Calculated properties

LuYFe₄ in F-43m, No. 216
functional: DFT (PBE)
theoretical band gap: 0.00 eV

PtS₂ in P-3m1, No. 164, biaxially strained by -0.8% in the (0001) plane
functional: GFN1-xTB (tight binding)
remark: without LO-TO splitting
highest optical phonon frequency at Γ: 249 cm⁻¹
experiment: PtS2 (P-3m1): highest zone-centre phonon 343 cm⁻¹ (film, Raman)

LaMn₂Si₂ in I4/mmm, No. 139
functional: DFT (PBEsol)
net spin moment: 0.72 μB/atom
experiment: saturation moment per atom 0.616 μB (ThCr2Si2 type, powder, 4.2 K, at 20 kOe, Faraday method)

In₂PAs in P3m1, No. 156
functional: PBEsol+D3(BJ)
Debye temperature from elastic constants: 261.4 K

Ga2TeSe, sheet
functional: DFT (PBEsol)
min. optical phonon freq. at Γ (imag. as negative): 47.93 cm⁻¹

NbTaC₂ in P4/mmm, No. 123
functional: DFT (PBE)
min. optical phonon freq. at Γ (imag. as negative): 178.7 cm⁻¹

In₂Ga₂N₃F₃ in R3, No. 146
functional: r2SCAN meta-GGA
remark: doubtful
harmonic average of the effective mass of holes over crystal directions: 0.439 mₑ

WReS₃Se, two-dimensional structure
functional: DFT (PBEsol)
DOS near E_F (about ±0.2 eV): 0.479 states/eV per atom